First-principles data

lanthanum yttrium oxide (LaYO3) (P3m1) / DFT-r2SCAN / ρ_calc 6.119 g/cm³ / average distance from each atom to its closest neighbor 2.346 Å / unit-cell parameter a 3.798 Å / length of lattice vector c 17.97 Å / Y-site bond length averaged over the 4 nearest neighbours 2.260 Å
zinc-blende aluminum phosphide / DFT-PBEsol / ρ_calc 2.351 g/cm³ / average distance from each atom to its closest neighbor 2.369 Å / unit-cell parameter a 5.471 Å / minimum pair distance r_min around Al sites 2.369 Å [experiment: density 2.424 g/cm³ (zincblende, calculated from unit cell), a = 5.467 Å]
TiTaNbC3 (P-3m1), ordered, space group P-3m1, 0% unlike pairs / DFT-PBE / ρ_calc 9.079 g/cm³ / average distance from each atom to its closest neighbor 2.210 Å / unit-cell parameter a 3.139 Å / length of lattice vector c 15.33 Å
cubic barium yttrium tantalate / DFT-PBE / ρ_calc 6.906 g/cm³ / average distance from each atom to its closest neighbor 2.231 Å / unit-cell parameter a 8.509 Å / Y-site bond length averaged over the 6 nearest neighbours 2.248 Å [experiment: a = 8.423 Å (powder, X-ray diffraction)]
SrScCuS3 (Cmcm) / DFT-PBE / ρ_calc 3.982 g/cm³ / average distance from each atom to its closest neighbor 2.475 Å / unit-cell parameter a 3.842 Å / lattice parameter b 12.97 Å / length of lattice vector c 9.786 Å / Sc-site bond length averaged over the 6 nearest neighbours 2.633 Å [experiment: a = 3.834, b = 12.863, c = 9.727 Å (powder X-ray diffraction, on the paper's own axes)]
FePtB2 (Imma) / DFT-PBEsol / ρ_calc 12.36 g/cm³ / average distance from each atom to its closest neighbor 2.001 Å / unit-cell parameter a 3.058 Å / lattice parameter b 3.205 Å / length of lattice vector c 14.94 Å / Pt-site bond length averaged over the 7 nearest neighbours 2.301 Å
NaLuO2 (R-3m) / DFT-PBE / ρ_calc 7.064 g/cm³ / average distance from each atom to its closest neighbor 2.323 Å / unit-cell parameter a 3.347 Å / length of lattice vector c 16.71 Å / O-site bond length averaged over the 6 nearest neighbours 2.389 Å [experiment: a = 3.32, c = 16.52 Å (α-NaFeO2 type)]
ordered Hf0.5Zr0.5Si0.5Ge0.5 (Pmm2) / DFT-PBE / ρ_calc 8.259 g/cm³ / average distance from each atom to its closest neighbor 2.735 Å / unit-cell parameter a 3.945 Å / lattice parameter b 7.583 Å / length of lattice vector c 4.980 Å / Zr-site bond length averaged over the 12 nearest neighbours 3.023 Å
Mg2AlNbO6 (R3), ordered, space group R3, 23% unlike pairs / DFT-PBE / ρ_calc 4.201 g/cm³ / average distance from each atom to its closest neighbor 1.941 Å / unit-cell parameter a 5.101 Å / length of lattice vector c 27.84 Å
Ca6SnGeO2 (P4/mmm), P4/mmm order with 67% unlike pairs / DFT-PBEsol / ρ_calc 3.645 g/cm³ / average distance from each atom to its closest neighbor 2.557 Å
Mg5CdO6 (P2/m) / DFT-PBE / ρ_calc 4.421 g/cm³ / average distance from each atom to its closest neighbor 2.134 Å / unit-cell parameter a 5.338 Å / lattice parameter b 3.069 Å / length of lattice vector c 7.565 Å / interaxial angle β in the conventional cell 90.07 °
Mo2Pd3 (Cmcm) / DFT-r2SCAN / ρ_calc 11.32 g/cm³ / average distance from each atom to its closest neighbor 2.733 Å / unit-cell parameter a 13.79 Å / lattice parameter b 4.899 Å / length of lattice vector c 4.439 Å / Mo-site bond length averaged over the 12 nearest neighbours 2.767 Å